Simulation summary

We ran PBE on ordered Ge$_{0.5}$Si$_{0.5}$O$_{2}$ [I-4] and found that its lattice constant a is 5.047 Å, its unit-cell edge length c is 7.506 Å, its ρ$_{calc}$ is 2.861 g/cm3, its average distance from each atom to its closest neighbor is 1.657 Å, its min. Ge–1NN distance is 1.755 Å and its distance from germanium to the furthest atom in its first coordination sphere is 1.755 Å.
We ran PBE on Zr$_{4}$Mo$_{2}$BN [P-3m1] and found that its lattice constant a is 3.248 Å, its unit-cell edge length c is 14.43 Å, its ρ$_{calc}$ is 7.323 g/cm3 and its average distance from each atom to its closest neighbor is 2.479 Å.
When Mn3GeO4 [Cm] (+1% uniaxial strain along [010]) is calculated with rev-vdW-DF2, the lattice constant a is 4.279 Å, the b lattice parameter is 4.159 Å, the unit-cell edge length c is 10.59 Å, the ρ$_{calc}$ is 5.391 g/cm3, the average distance from each atom to its closest neighbor is 2.036 Å and the min. Ge–1NN distance is 1.889 Å.
We ran PBEsol on a 2D slab of BiCl$_{3}$ and found that its lattice constant a is 6.998 Å, its average distance from each atom to its closest neighbor is 2.721 Å, its vertical height h between the lowest and highest atoms is 3.109 Å, its min. Cl–1NN distance is 2.721 Å and its distance from chlorine to the furthest atom in its first coordination sphere is 2.721 Å.
When TaWTi$_{2}$Si$_{4}$ [Pmm2] (+2% (100) biaxial strain) is calculated with PBEsol, the lattice constant a is 2.923 Å, the b lattice parameter is 8.221 Å, the unit-cell edge length c is 4.997 Å, the ρ$_{calc}$ is 7.922 g/cm3, the average distance from each atom to its closest neighbor is 2.633 Å and the min. Ti–1NN distance is 2.629 Å.
When ordered TiSe$_{1.5}$Te$_{0.5}$ [P3m1] (-0.5% (0001) biaxial strain) is calculated with PBE+D3(BJ), the lattice constant a is 3.475 Å, the unit-cell edge length c is 12.72 Å, the ρ$_{calc}$ is 5.747 g/cm3, the average distance from each atom to its closest neighbor is 2.589 Å, the min. Ti–1NN distance is 2.516 Å and the distance from titanium to the furthest atom in its first coordination sphere is 2.797 Å.
We ran PBEsol on In$_{5}$GaN$_{6}$ [P3m1] and found that its lattice constant a is 3.479 Å, its unit-cell edge length c is 16.96 Å, its ρ$_{calc}$ is 6.798 g/cm3, its average distance from each atom to its closest neighbor is 2.100 Å, its min. N–1NN distance is 1.931 Å and its distance from nitrogen to the furthest atom in its first coordination sphere is 2.180 Å.
We ran PBEsol on Ba4HfZrTi2O12 [I4/mmm] (+1% biaxial strain in the (001) plane) and found that its lattice constant a is 8.217 Å, its unit-cell edge length c is 8.155 Å, its ρ$_{calc}$ is 6.676 g/cm3, its average distance from each atom to its closest neighbor is 2.187 Å, its min. Zr–1NN distance is 2.047 Å and its distance from zirconium to the furthest atom in its first coordination sphere is 2.120 Å.
When ordered W$_{0.5}$Mo$_{0.5}$Si$_{2}$ [C2/m] (-4.5% (001) biaxial strain) is calculated with PBEsol, the lattice constant a is 8.070 Å, the b lattice parameter is 3.054 Å, the unit-cell edge length c is 6.506 Å, the ρ$_{calc}$ is 8.700 g/cm3, the average distance from each atom to its closest neighbor is 2.508 Å and the min. Mo–1NN distance is 2.519 Å.
We ran PBEsol on CuZr [Cm] (+2.4% biaxial strain in the (100) plane) and found that its lattice constant a is 6.302 Å, its b lattice parameter is 8.360 Å, its unit-cell edge length c is 5.485 Å, its ρ$_{calc}$ is 7.516 g/cm3, its average distance from each atom to its closest neighbor is 2.646 Å and its min. Cu–1NN distance is 2.568 Å. As measured, unstrained CuZr (amorphous, metallic glass) has a density of 7.33 g/cm³.
When a 2D slab of TiPBr is calculated with PBEsol, the lattice constant a is 3.499 Å, the b lattice parameter is 4.814 Å, the average distance from each atom to its closest neighbor is 2.467 Å, the vertical height h between the lowest and highest atoms is 5.479 Å, the min. P–1NN distance is 2.407 Å and the distance from phosphorus to the furthest atom in its first coordination sphere is 2.440 Å.
When SnSi4C3Ge2 [R3m] is calculated with rev-vdW-DF2, the lattice constant a is 3.138 Å, the unit-cell edge length c is 52.52 Å, the ρ$_{calc}$ is 4.588 g/cm3 and the average distance from each atom to its closest neighbor is 2.101 Å.
We ran PBEsol on ordered Zr$_{0.5}$Ti$_{0.5}$O$_{2}$ [Cmmm] (-0.5% (001) biaxial strain) and found that its lattice constant a is 6.608 Å, its b lattice parameter is 6.673 Å, its unit-cell edge length c is 3.118 Å, its ρ$_{calc}$ is 4.905 g/cm3, its average distance from each atom to its closest neighbor is 1.981 Å and its min. Ti–1NN distance is 1.944 Å. In the lab, unstrained Zr0.5Ti0.5O2 (orthorhombic, Pbcn) shows a density of 5.15 g/cm³ (theoretical density from unit cell).
We ran LDA on ScIn$_{2}$GaO$_{6}$ [R3] and found that its lattice constant a is 5.288 Å, its unit-cell edge length c is 14.09 Å, its ρ$_{calc}$ is 6.430 g/cm3 and its average distance from each atom to its closest neighbor is 2.014 Å.
When Al$_{7}$GaN$_{4}$P$_{4}$ [Pm] (at a pressure of 4 GPa) is calculated with PBEsol, the lattice constant a is 5.929 Å, the b lattice parameter is 3.431 Å, the unit-cell edge length c is 11.37 Å, the ρ$_{calc}$ is 3.149 g/cm3, the average distance from each atom to its closest neighbor is 2.032 Å and the min. P–1NN distance is 2.213 Å.
We ran PBEsol on RuRh$_{2}$CoAl$_{4}$ [P4mm] (-2.25% (001) biaxial strain) and found that its lattice constant a is 2.876 Å, its unit-cell edge length c is 11.94 Å, its ρ$_{calc}$ is 7.961 g/cm3, its average distance from each atom to its closest neighbor is 2.504 Å, its min. Co–1NN distance is 2.445 Å and its distance from cobalt to the furthest atom in its first coordination sphere is 2.485 Å.
When Ga4P2SbAs [Cm] (-2.4% biaxial strain in the (001) plane) is calculated with PBEsol, the lattice constant a is 14.49 Å, the b lattice parameter is 3.896 Å, the unit-cell edge length c is 6.952 Å, the ρ$_{calc}$ is 5.076 g/cm3, the average distance from each atom to its closest neighbor is 2.387 Å and the min. P–1NN distance is 2.338 Å.
We ran r2SCAN on YLaCl$_{6}$ [P-6] (+1% (0001) biaxial strain) and found that its lattice constant a is 7.538 Å, its unit-cell edge length c is 4.162 Å, its ρ$_{calc}$ is 3.572 g/cm3, its average distance from each atom to its closest neighbor is 2.865 Å, its min. Cl–1NN distance is 2.822 Å and its distance from chlorine to the furthest atom in its first coordination sphere is 3.465 Å.
When beta-SbO2 [C2/c] (-0.8% uniaxial strain along [001]) is calculated with PBEsol, the lattice constant a is 12.06 Å, the b lattice parameter is 4.889 Å, the unit-cell edge length c is 5.353 Å, the ρ$_{calc}$ is 6.708 g/cm3, the average distance from each atom to its closest neighbor is 2.007 Å and the min. Sb–1NN distance is 1.987 Å. Measurements on SbO2 (C2/c) find a = 12.061, b = 4.836, c = 5.383 Å (single crystal, single-crystal X-ray diffraction, on the paper's own axes). Measurements on unstrained SbO2 (cervantite, Pna21) find a density of 6.64 g/cm³ (synthetic).
We ran PBE on SnSi$_{5}$C$_{3}$Ge$_{3}$ [P3m1] (uniaxial [0001] strain of -0.5%) and found that its lattice constant a is 3.587 Å, its unit-cell edge length c is 17.94 Å, its ρ$_{calc}$ is 4.260 g/cm3, its average distance from each atom to its closest neighbor is 2.079 Å, its min. C–1NN distance is 1.888 Å and its distance from carbon to the furthest atom in its first coordination sphere is 2.139 Å.
We ran PBE+D3(BJ) on CuBiSbCl [P3m1] and found that its lattice constant a is 4.022 Å, its unit-cell edge length c is 8.398 Å, its ρ$_{calc}$ is 6.066 g/cm3, its average distance from each atom to its closest neighbor is 2.561 Å, its min. Cl–1NN distance is 2.399 Å and its distance from chlorine to the furthest atom in its first coordination sphere is 2.399 Å.
When SiO$_{2}$ [P3$_{1}$21] (at a pressure of 9 GPa) is calculated with PBEsol, the lattice constant a is 4.627 Å, the unit-cell edge length c is 5.239 Å, the ρ$_{calc}$ is 3.081 g/cm3, the average distance from each atom to its closest neighbor is 1.612 Å and the closest interatomic contact involving silicon is 1.612 Å. Measurements on SiO2 (quartz, P3121) at ambient pressure find a = 4.9, c = 5.4 Å (single crystal). Measurements on SiO2 (α-quartz (low quartz), P3121) at ambient pressure find a density of 2.65 g/cm³.
When ordered GaP$_{0.25}$As$_{0.75}$ [R3m] is calculated with PBE, the lattice constant a is 4.022 Å, the unit-cell edge length c is 39.42 Å, the ρ$_{calc}$ is 4.821 g/cm3 and the average distance from each atom to its closest neighbor is 2.447 Å.
When Sc$_{6}$InN$_{7}$ [R-3m] is calculated with PBEsol, the lattice constant a is 3.188 Å, the unit-cell edge length c is 54.35 Å, the ρ$_{calc}$ is 5.026 g/cm3, the average distance from each atom to its closest neighbor is 2.242 Å, the min. N–1NN distance is 2.220 Å and the distance from nitrogen to the furthest atom in its first coordination sphere is 2.298 Å.
When monoclinic WP$_{2}$ (-1% (100) biaxial strain) is calculated with PBEsol, the lattice constant a is 8.479 Å, the b lattice parameter is 3.118 Å, the unit-cell edge length c is 7.378 Å, the ρ$_{calc}$ is 9.550 g/cm3, the average distance from each atom to its closest neighbor is 2.372 Å and the min. P–1NN distance is 2.187 Å. In the lab, WP2 (alpha, monoclinic OsGe2-type, C2/m) shows a = 8.49, b = 3.162, c = 7.456 Å (single crystal, single-crystal X-ray diffraction, on the paper's own axes). In the lab, unstrained WP2 (α, C2/m) shows a density of 9.3 g/cm³.
When chalcopyrite CuGaTe$_{2}$ (-1.6% (001) biaxial strain) is calculated with PBE, the lattice constant a is 5.998 Å, the unit-cell edge length c is 12.38 Å, the ρ$_{calc}$ is 5.795 g/cm3, the average distance from each atom to its closest neighbor is 2.602 Å, the min. Ga–1NN distance is 2.674 Å and the distance from gallium to the furthest atom in its first coordination sphere is 2.674 Å. As measured, unstrained CuGaTe2 (I-42d) has a = 5.99 Å (298 K). As measured, unstrained CuGaTe2 (chalcopyrite, I-42d) has a density of 5.99 g/cm³.
We ran r2SCAN+rVV10 on GaBN$_{2}$ [Pmm2] and found that its lattice constant a is 2.776 Å, its b lattice parameter is 6.335 Å, its unit-cell edge length c is 5.060 Å, its ρ$_{calc}$ is 4.052 g/cm3 and its average distance from each atom to its closest neighbor is 1.541 Å.
We ran PBEsol on KFeSe$_{2}$ [C2/c] (+0.75% (001) biaxial strain) and found that its lattice constant a is 7.170 Å, its b lattice parameter is 11.61 Å, its unit-cell edge length c is 5.409 Å, its ρ$_{calc}$ is 4.045 g/cm3, its average distance from each atom to its closest neighbor is 2.565 Å and its min. Se–1NN distance is 2.309 Å.
We ran r2SCAN on HfZr3Se8 [Cmmm] (remark: doubtful: the cells may differ in a second way, such as a distortion that only some of them made, so their differences needn't come from the stated change) and found that its lattice constant a is 9.716 Å and its unit-cell edge length c is 4.408 Å.
When Ga$_{8}$Te$_{2}$Se$_{5}$S [P3m1] (uniaxial [11-20] strain of -0.5%) is calculated with PBE+D3(BJ), the lattice constant a is 3.835 Å, the unit-cell edge length c is 32.13 Å, the ρ$_{calc}$ is 5.047 g/cm3, the average distance from each atom to its closest neighbor is 2.480 Å, the min. Ga–1NN distance is 2.417 Å and the distance from gallium to the furthest atom in its first coordination sphere is 2.616 Å.
When ordered Ta$_{0.5}$Nb$_{0.5}$P [Pmm2] (uniaxial [010] strain of +2%) is calculated with PBEsol, the lattice constant a is 3.292 Å, the b lattice parameter is 3.382 Å, the unit-cell edge length c is 11.22 Å, the ρ$_{calc}$ is 8.931 g/cm3, the average distance from each atom to its closest neighbor is 2.518 Å and the min. Nb–1NN distance is 2.513 Å.
When α-cristobalite GeO2 [P41212] (-1.2% biaxial strain in the (001) plane) is calculated with PBEsol, the lattice constant a is 4.921 Å, the unit-cell edge length c is 7.226 Å, the ρ$_{calc}$ is 3.972 g/cm3, the average distance from each atom to its closest neighbor is 1.754 Å, the min. O–1NN distance is 1.754 Å and the distance from oxygen to the furthest atom in its first coordination sphere is 1.756 Å. In experiments on unstrained GeO2 (rutile, P42/mnm), the density is 6.28 g/cm³ (298 K). In experiments on unstrained GeO2 (α-cristobalite type, P41212), a = 4.99, c = 7.06 Å.